cubic BaSnO3; DFT (LDA); shear modulus (Hill average): 104.2 GPa; Young's modulus (Hill average): 259.0 GPa; elastic constant C11: 314.4 GPa; elastic constant C12: 94.38 GPa; elastic constant C44: 100.6 GPa [lab value: shear modulus = 99.9 GPa (cubic, ceramic), Young's modulus = 244 GPa (powder, ultrasonic pulse-echo)]
ordered In0.2Sc0.8N (space group I4/m); DFT-PBEsol; bulk modulus: 205 GPa
rhombohedral BiFeO3 (space group R3c); DFT-PBEsol; lattice constant a: 5.545 Å; lattice constant c: 13.63 Å; density: 8.586 g/cm³; mean distance to the nearest neighbour: 2.011 Å; shortest distance from Fe to its first shell of neighbours: 1.936 Å; longest distance from Fe to its first shell of neighbours: 2.109 Å [lab value: a = 5.588, c = 13.867 Å (trigonal), density = 8.39 g/cm³ (polycrystal, X-ray)]
YTaO2S2 (space group R-3m); SevenNet-0 (machine-learned potential); formation energy: -2.0 eV per atom
MnCoNi2 (space group Pmmm), ε_[010] = +1.5%, uniaxial; DFT (LDA); density of states within about 0.2 eV of the Fermi level: 1.405 states/eV per atom; mean Fermi velocity: 1.945 10⁵ m/s; spin polarisation near the Fermi level: 3.43 %; largest spin moment on one atom: 2.630 μB
klockmannite CuSe; r²SCAN+D3(BJ); lattice constant a: 3.964 Å; lattice constant c: 17.19 Å; density: 6.068 g/cm³; mean distance to the nearest neighbour: 2.351 Å; shortest distance from Cu to another atom: 2.289 Å [lab value: a = 3.93, c = 17.22 Å (klockmannite), density = 5.99 g/cm³ (298 K)]
Na3VO4 (space group I-42m), at 4 GPa; DFT-PBE; volume: 14 Å³ per atom
ordered In0.5Ga0.5S0.25Se0.75 (space group P3m1), (0001) in-plane biaxial strain of +3%; PBE+D3(BJ); lowest optical phonon at the zone centre (negative if imaginary): 19.09 cm⁻¹
Co2SiO4 (space group Fd-3m), (001) in-plane biaxial strain of -1.5%; DFT-PBE; spin polarisation near the Fermi level: -99.20 %; largest spin moment on one atom: 2.540 μB; energy relative to the unstrained cell: 4.531 meV/atom [lab value: unstrained Co2SiO4 (orthorhombic, Pnma): ordered moment = 3.3 μB (for Co, 4.2 K)]
TiMo2VTe8 (space group Pm), (001) in-plane biaxial strain of -2.4%; PBE+D3(BJ); longest distance from Te to its first shell of neighbours: 2.807 Å
HfPtSi (space group Pnma), +1% biaxial strain in the (001) plane; DFT-PBEsol; volume: 16 Å³ per atom [lab value: unstrained HfPtSi (Pnma): volume = 15.91 Å³/atom (diffraction)]
LaYO3 (space group P3m1), at 2.5 GPa; DFT-PBEsol; volume: 14 Å³ per atom
SiO2 (space group C2/c), -3% uniaxial strain along [010]; DFT-HSE06; calculated smallest direct gap: 7.572 eV [lab value: unstrained SiO2 (P42/mnm): optical gap = 8.75 eV (single crystal, 290 K, optical absorption threshold)]
Hg3STe2 (space group P3m1); PET-OMat-S (machine-learned potential); formation energy: -0.1 eV per atom
Ga2Al2GeO8 (space group Cm); SevenNet-l3i5 (machine-learned potential) (remark: without LO-TO splitting); highest zone-center phonon frequency: 811 cm⁻¹
ordered Ta0.5Nb0.5Mo2P3 (space group Cm), (100) in-plane biaxial strain of -3%; DFT-r2SCAN; lattice constant a: 11.48 Å; lattice constant b: 6.255 Å; lattice constant c: 5.491 Å; density: 8.093 g/cm³; mean distance to the nearest neighbour: 2.428 Å; shortest distance from Mo to its first shell of neighbours: 2.404 Å
Ga2O3 (space group P3121); GLLB-SC (remark: doubtful); hole mass (harmonic mean over directions): 2.167 m_e
Al5InWO12 (space group P1), ε_biax = +1% in the (001) plane, all other strains zero; DFT-PBEsol; hole mass (harmonic mean over directions): 3.140 m_e
fluorite-type CoSi2 (space group Fm-3m), (001) in-plane biaxial strain of +1%; WC; density of states within about 0.2 eV of the Fermi level: 0.344 states/eV per atom; mean Fermi velocity: 7.452 10⁵ m/s
InAlP2 (space group R3m), -2% biaxial strain in the (0001) plane; PET-OMat-S (machine-learned potential); volume: 23 Å³ per atom
WPtS4 (space group P2/m), at 1.5 GPa; r²SCAN+rVV10; volume: 18 Å³ per atom
rock-salt PbSe (space group Fm-3m); DFT-HSE06; calculated band gap: 0.6 eV [lab value: band gap = 0.26 eV (295 K, optical absorption edge)]
double perovskite Ba2CaMoO6, (001) in-plane biaxial strain of -1.5%; DFT-PBE (remark: doubtful); hole mass (harmonic mean over directions): 1.830 m_e
SnSe, 2D sheet; DFT-PBEsol; mean in-plane Young's modulus of the sheet: 53.34 N/m
alpha-Al; SevenNet-l3i5 (machine-learned potential); bulk modulus: 76 GPa [lab value: bulk modulus = 70 GPa]
Mg3CdZn2Se6 (space group P3m1), fixed Mg3CdZn2S6 cell; HSE06@PBE; calculated smallest direct gap: 2.640 eV
Cs2O (space group Pnnm); DFT (LDA) (remark: doubtful: it includes the strain energy of another functional's geometry); energy relative to the R-3m structure: 66.19 meV/atom
InGaAl5As7 (space group Cm); DFT-PBE; volume: 24 Å³ per atom
NbW3S8 (space group P-6m2), ε_[0001] = +1%, uniaxial; PBE+D3(BJ); lattice constant a: 3.187 Å; lattice constant c: 24.33 Å; density: 6.990 g/cm³; mean distance to the nearest neighbour: 2.422 Å; shortest distance from W to its first shell of neighbours: 2.414 Å; longest distance from W to its first shell of neighbours: 2.415 Å
La3ScBr3 (space group Pm-3m); PET-OMat-S (machine-learned potential) (remark: without LO-TO splitting); highest zone-center phonon frequency: 154 cm⁻¹
Pb6S3SeTe2 (space group C2/m), +1.6% uniaxial strain along [100]; DFT-PBE; longest distance from Te to its first shell of neighbours: 3.263 Å; mean transverse strain: -0.514 %
In2AlP2Sb (space group I-4m2), (001) in-plane biaxial strain of +1.5%; DFT-r2SCAN; volume: 27 Å³ per atom